First-principles data

rhombohedral Lu3NS3 (R3c, #161)
functional: DFT (r2SCAN)
volume per atom: 19.1 Å³ per atom

Ni2FeCl6 (P-31m)
functional: DFT (PBE)
volume per atom: 24.1 Å³ per atom

rhombohedral Ni14Lu2Si3 (R-3m, #166)
functional: DFT (r2SCAN)
volume per atom: 11.9 Å³ per atom

orthorhombic CoCsCl4 (F222, #22)
functional: r2SCAN+U
volume per atom: 40.4 Å³ per atom

UNS (P4/nmm)
functional: r2SCAN+rVV10
volume per atom: 15.7 Å³ per atom

CaLaZn2 (Fm-3m)
functional: DFT (r2SCAN)
volume per atom: 25.4 Å³ per atom

ThMg2 (P6/mmm)
functional: DFT (r2SCAN)
volume per atom: 26.7 Å³ per atom
measured: ThMg2 (Fd-3m): volume = 26.23 Å³/atom (diffraction)

tetragonal AlCuKF6 (P-421m, #113)
functional: r2SCAN+rVV10
volume per atom: 12.8 Å³ per atom

cubic Ni2MnLi (Fm-3m, #225)
functional: DFT (r2SCAN)
volume per atom: 11.4 Å³ per atom

cubic MgCaCs2Cl6 (Fm-3m, #225)
functional: r2SCAN+rVV10
volume per atom: 28.0 Å³ per atom

tetragonal MgYS2F (P4/nmm, #129)
functional: DFT (r2SCAN)
volume per atom: 17.0 Å³ per atom

orthorhombic Cs2SiP2 (Ibam, #72)
functional: DFT (PBE)
volume per atom: 34.3 Å³ per atom
measured: volume = 32.66 Å³/atom (diffraction)